According to MACE-MPA-0 (machine-learned potential), the (100) facet of Ga$_{4}$AlSb$_{5}$ (Imm2, #44) (thickness t = 6.6 Å) has a γ$_{surf}$ of 0.44 J m-2.
At the PBE level, the (100) facet of cristobalite silicon(IV) oxide (P4$_{1}$2$_{1}$2, #92) (thickness t = 7.4 Å) shows a γ$_{surf}$ of 0.52 J m-2. In the lab, SiO2 (phase not stated) shows a mean surface energy of 0.307 J/m² (silica).
According to PET-OMat-S (machine-learned potential), CrS2 (I-42d) has a formation enthalpy of -0.35 eV/atom.
According to PBEsol, a lithium-on-mercury substitution in HgGeN$_{2}$ (P3m1, #156) (with 11.1% lithium) (remark: doubtful) has a N(E) within ~0.4 eV of E$_{F}$ of 0.190 states/eV per atom.
According to PBEsol, the (001) surface of B20 CoSi (P213) (11.0 Å film) has a vacuum work function of 4.61 eV. In the lab, CoSi (P213) shows a work function of 4.87 eV (polycrystal).
At the PBE level, a neutral Sb-on-As antisite in In5As4Sb (I-4) (30-atom cell, from the pure elements) (remark: doubtful) shows an E$_{form}$ of 0.33 eV.
According to PBE+D3, Ba$_{2}$CdAs$_{2}$ (Cmc2$_{1}$, #36) has a calculated band gap E$_{g}$ of 0.49 eV.
At the PBEsol level, In$_{2}$ScGaZn$_{2}$O$_{8}$ (Pm, #6) shows a mixing enthalpy with respect to R3m InGaZnO$_{4}$ and R3m InScZnO$_{4}$ of -0.840 meV per atom.
According to r2SCAN, the (100) facet of CoNiAl$_{2}$ (P2$_{1}$, #4) (thickness t = 13.7 Å) has a N(E) within ~0.2 eV of E$_{F}$ of 0.600 states/eV per atom.
At the PBEsol level, the (111) facet of gray tin (elemental tin) (slab thickness 11.3 Å, H-passivated) shows a VBM depth below vacuum of 4.56 eV.
According to WC, the (0001) facet of hexagonal diamond elemental silicon (slab thickness 15.9 Å, H-passivated) has a calculated band gap E$_{g}$ of 0.57 eV. In experiments on bulk Si (4-layer polytype, P63/mmc), the band gap is 1.2 eV (optical transmission).
According to SevenNet-0 (machine-learned potential), the (110) facet of WGeSi (I4mm, #107) (thickness t = 13.8 Å) has a γ$_{surf}$ of 0.94 J m-2.